Simulation summary

Compound; Symmetry; Case; observed; Method; Remark; Result
CoNb3(3 2 1) surface; Pm-3n; -; -; r²SCAN; -; E_vac − E_F 3.76 eV
Hf3Ga3C; Fd-3m; -; -; r²SCAN; -; formation energy per atom -0.58 eV atom⁻¹
TiMg6O8; Fm-3m; temperature: 300; -; HSE06; -; c-axis lattice thermal conductivity at 300 K from the Boltzmann transport equation with HSE06 11.57 W/(m K)
Ag2PbTeSe2; Cmc21; -; -; HSE06+D3; -; formation energy per atom -0.06 eV atom⁻¹
Ti3Se2S4; C2/m; -; -; r2SCAN+D4; -; magnetization M 0.00 μ_B/atom
silver sulfite; P21/c; -; -; r²SCAN; -; "ε_inf 4.25; lowest Γ-point optical vibrational wavenumber 42 cm^-1; highest Γ-point phonon frequency including LO–TO splitting 1037 cm^-1"
GaCuHf; P63/mmc; -; -; r2SCAN, intrinsic part, bands filled at 300 K; -; intrinsic spin Hall conductivity calculated with r²SCAN -322 ħ/e S/cm
Nb7BaO9; P4/mmm; -; -; r²SCAN; -; "r2SCAN square-wire resistivity ρ (w = 8 nm, T = 300 K, any SOC correction included) 47.3 uOhm cm; electron Drude lifetime τ_D at T = 300 K from r2SCAN, with spin–orbit correction if any 15.8 fs; r2SCAN Ziman electron-phonon resistivity at 77 K, SOC-corrected where applicable 3.21 uOhm cm; Drude plasma frequency from r2SCAN, SOC-corrected where applicable 2.96 eV; relative temperature coefficient of the electron-phonon resistivity, d(ln ρ)/dT, at 300 K 0.413 % per K; resistivity anisotropy ρ_max/ρ_min (r2SCAN, with any spin-orbit correction) 4.08"
CdZnSeS; R3m; -; -; r²SCAN; -; "lattice thermal conductivity along the most conductive direction at 300 K (BTE, r2SCAN) 5.89 W/(m K); r2SCAN gain in phonon thermal conductivity at 300 K with all elements monoisotopic 1.73 %"
Sc2GeAs(1 0 1) surface; Cmcm; -; -; r²SCAN; -; E_vac − E_F 4.05 eV
InBa2O3F; P4/nmm; -; -; phonons at Γ and the response to a field (r2SCAN); -; "static dielectric constant used in AMSET 20.2; effective polar optical phonon energy ħω_po 43 meV"
MgAl2O4 spinel; Fd-3m; -; volume 9.87 Å³/atom (diffraction); r2SCAN, at 300 K with vibrations; -; mean atomic volume at T = 300 K (r²SCAN, lattice vibrations included) 9.55 Å^3/atom
In3Cu2La3(0 0 1) surface; C2/m; -; -; r²SCAN; -; specific surface energy 0.89 J/m2
Zn3La2Ge6; Cmcm; -; -; r²SCAN; -; "theoretical density 6.75 g/cm³; decomposition energy (negative if stable) -17 meV per atom; E_coh 3.71 eV atom⁻¹; DOS at the Fermi level 0.23 per eV per atom"
manganese dioxide; Fd-3m; -; MnO2 (TiO2 type): formation enthalpy -520 kJ/mol; r2SCAN+U; -; formation energy per atom -1.77 eV atom⁻¹
Ga2Co3Mn3; R3m; -; -; r²SCAN; -; bulk elastic modulus 145 GPa
Heusler Ni2HfAl; Fm-3m; -; -; r²SCAN; -; volume 13.8 Å^3/atom
Si2Se; P21212; (001) surface; -; r2SCAN+rVV10; -; specific surface energy 0.22 J/m2
Co2Nd3B2N3; I4/mmm; -; -; r²SCAN; 4f moments left out; magnetization M 0.00 μ_B/atom
Pt2LuB; P6222; -; -; isotropic Eliashberg theory in r2SCAN; -; isotropic Eliashberg T_c 0.0 K
Ga3Pt5; Cmmm; -; -; r²SCAN; -; magnetization M 0.00 μ_B/atom
Al2GeTe; I-42d; -; -; phonons at Γ and the response to a field (r2SCAN+rVV10); -; "static dielectric constant used in AMSET 12.3; effective polar optical phonon energy ħω_po 36 meV"
ErAgTe2; P-421m; (001) surface; -; r2SCAN+rVV10; 4f levels left out; IP 5.36 eV
Tc4SrAs2; Cmmm; -; -; r²SCAN; -; formation energy per atom -0.50 eV atom⁻¹